Simulation summary

Cs$_4$CrSe$_4$ (space group I-42m, no. 121); optB88-vdW; largest spin moment on one atom 1.939 μB
Hf$_2$Ti$_4$AgSb (space group Pm, no. 6); SG4; density of states within about 0.2 eV of the Fermi level 0.871 states/eV per atom
AgSn$_2$Sb (space group R-3m, no. 166), -0.5% equibiaxial strain in (0001); r2SCAN; strain normal to the (0001) plane 0.722 %
Ni$_4$V$_2$Ge$_5$ (space group Ibam, no. 72), +1% strain applied along the [100] axis; PBEsol; density of states within about 0.4 eV of the Fermi level 0.701 states/eV per atom; energy relative to the unstrained cell 0.828 meV/atom; uniaxial stress, positive in tension 1.970 GPa
CoCl$_2$ (space group P-3m1, no. 164); LDA; volume 18.2 Å³ per atom [experiment: CoCl2 (R-3m): volume = 21.09 Å³/atom (diffraction)]
ZrVS$_2$ (space group Pmma, no. 51); SevenNet-l3i5 (machine-learned potential); volume 15.8 Å³ per atom
PbAs2O6 (space group P-31m); PBEsol; hole mass (harmonic mean over directions) 0.611 m_e
Ag5Se2Cl (space group C2/m), +2.4% biaxial strain in the (001) plane, other dimensions held; MVS; theoretical smallest direct gap 2.008 eV